Calculated properties

ordered PbS0.5Se0.5 (No. 25) by revPBE => E_f -0.60 eV/atom
ordered In0.8Al0.2P (No. 44), P = 6 GPa by HSE06@PBE => computed lowest direct band-gap energy E_dir 2.037 eV; vs experimental value: In0.8Al0.2P (P63mc): band gap = 1.8 eV (nanostructure, 300 K, broad cathodoluminescence peak assigned to the shell)
VOCl (Pmmn), -1.6% biaxial strain in the (001) plane by vdW-DF2 => magnetic moment per atom 0.67 μ_B/atom
FeIr3Ni3Ge (No. 99) by PBEsol (remark: not the ground state) => calculated density 14.80 g/cm^3, average nearest-neighbor distance 2.527 Å, cell length a 3.742 Å, lattice parameter c 7.060 Å, mean distance between the iridium site and the 12 closest atoms 2.626 Å